Calculated properties

Ag8Cu, (100) film, about 9 Å thick ({731} on the underlying cubic axes), with Zn for the outermost Ag by HSE → density of states within about 0.2 eV of the Fermi level 0.234 states/eV per atom
Sc3Rh7P4 (C2/m, monoclinic) by r²SCAN → density of states within about 0.4 eV of the Fermi level 0.502 states/eV per atom
Mn3Co4Si (I4/mmm, tetragonal) by PBEsol+DMFT → largest lasting moment of a d shell in the paramagnet 3.353 μB, largest instantaneous moment of a d shell 3.552 μB
MgAg2GeS4 (I-4, tetragonal) by HSE → lattice constant a 5.773 Å, lattice constant c 10.85 Å, density 4.051 g/cm³, mean distance to the nearest neighbour 2.342 Å, shortest distance between two atoms 2.226 Å
NaYTl2Cl6 (R-3, rhombohedral), (11-20) face, 11.3 Å film by GGA-PBEsol → theoretical band gap 3.58 eV
PtNi2Al3 (P-3m1), (10-10) surface, 7.2 Å film by r²SCAN → surface energy 1.83 J/m2
AgCuAl6 (Fm-3m, cubic), Co incorporated on the Cu sublattice (CoCu), 1 in 4 by WC → density of states within about 0.4 eV of the Fermi level 0.402 states/eV per atom
WMn2Ga (Fm-3m, cubic), neutral Ga vacancy (VGa), 32-atom cell, from the pure elements by rVV10 → formation energy 2.96 eV
Ga2SSe2 (Cm, monoclinic), (010) face, 11.3 Å film by HSE → electron affinity 3.83 eV
CsRbAuP (P21/m), K substituting for Rb, 1 in 8 by r2SCAN+rVV10 → substitution energy 0.02 eV
ordered Ga0.25Al0.75P (Amm2, orthorhombic), neutral Al vacancy (VAl) (site 2 of 2), 32-atom cell, from the pure elements by PET-OMat-S (machine-learned potential) → formation energy 5.09 eV
La3PdGa3Ge2 (P-62m) by OFR2 → theoretical band gap 0.00 eV
Ca2CdAsSb (Cmc21) by PET-MAD-S 1.6 (machine-learned potential) → lowest optical phonon at the zone centre (negative if imaginary) 53.76 cm⁻¹
magnesium acetylide (MgC2) (P42/mnm, tetragonal), Mo incorporated on the Mg sublattice (MoMg), 1 in 16 by r²SCAN → lattice constant a 3.927 Å, lattice constant c 4.897 Å, mean distance from the doped site to its 2 nearest neighbours 2.134 Å, change in volume per atom -1.218 %
Pd7In (Fm-3m, cubic), Pb incorporated on the In sublattice (PbIn), 1 in 4 by GGA-PBEsol → density of states within about 0.4 eV of the Fermi level 1.178 states/eV per atom
monoclinic lutetium oxide, (100) face, 11.2 Å film by r2SCAN+D3(BJ)-ATM → theoretical smallest direct gap 3.802 eV [observed: bulk Lu2O3 (Ia-3): band gap = 5.5 eV (optical edge)]
Mn2ReCdGe2 (Cccm, orthorhombic) by HISS → magnetic moment 1.27 μB/atom
SrMg2CrN4 (Pmn21, orthorhombic), (110) face, 8.8 Å film by HISS → ionization potential 3.56 eV
Co5NiCu2 (Pmm2, orthorhombic), neutral Co vacancy (VCo) (next to 8 Co and 4 Cu), 32-atom cell, from the pure elements by SevenNet-l3i5 (machine-learned potential) → formation energy 1.30 eV
Hf2MoPtSi2 (Pmc21, orthorhombic), (110) face, 10.1 Å film by HSE → density of states within about 0.2 eV of the Fermi level 0.416 states/eV per atom
CuAsTe3 (Cmc21, orthorhombic), (110) face, 12.4 Å film by DFT-LDA → ionization potential 4.62 eV
RuCu4Al5 (Cm, monoclinic), neutral Al vacancy (VAl) (next to 5 Al, 4 Cu and 2 Ru), 30-atom cell by r2SCAN+SOC → density of states within about 0.4 eV of the Fermi level 0.336 states/eV per atom
TiWMoAl9 (Fmm2, orthorhombic), neutral Al vacancy (VAl) (next to 8 Al, 2 Mo and 2 Ti), 36-atom cell by HSE → density of states within about 0.4 eV of the Fermi level 0.165 states/eV per atom
Ca2Pd6Ge3 (P-62m, hexagonal), (10-10) face, 12.6 Å film by HSE (remark: doubtful: it includes the strain energy of another functional's geometry) → surface energy 1.00 J/m2
ordered CuCNTe0.25Se0.25S0.5 (Cm, monoclinic) by GW (G0W0@HSE06) → theoretical band gap 3.38 eV
RhPt2Bi4 (C2/m, monoclinic), neutral Bi vacancy (VBi) (5-fold site), 28-atom cell by HSE → density of states within about 0.4 eV of the Fermi level 0.408 states/eV per atom
TiHf2TaSe8 (C2/m, monoclinic), Te incorporated on the Se sublattice (TeSe) (next to 1 Hf and 2 Ta), 1 in 24 by MACE-MPA-0 (machine-learned potential) (remark: doubtful: it includes the strain energy of another functional's geometry) → substitution energy 0.66 eV
RuRhZnSn (F-43m, cubic), (110) face, 8.7 Å film by SOGGA → work function 4.68 eV
La5AgIn4 (P4/mmm, tetragonal) by HSE12 → density of states within about 0.2 eV of the Fermi level 0.495 states/eV per atom
TiFe4Zn (F-43m, cubic), Mg incorporated on the Zn sublattice (MgZn), 1 in 4 by BEEF-vdW (remark: doubtful: it includes the strain energy of another functional's geometry) → substitution energy 0.12 eV
Ca3Pt7Zn2 (C2/m, monoclinic) by HSE12 → density of states within about 0.4 eV of the Fermi level 0.349 states/eV per atom
Mg2Pt6B (Fm-3m, cubic), neutral Mg vacancy (VMg), 36-atom cell, from the pure elements by AM05 (remark: doubtful: it includes the strain energy of another functional's geometry) → formation energy 3.83 eV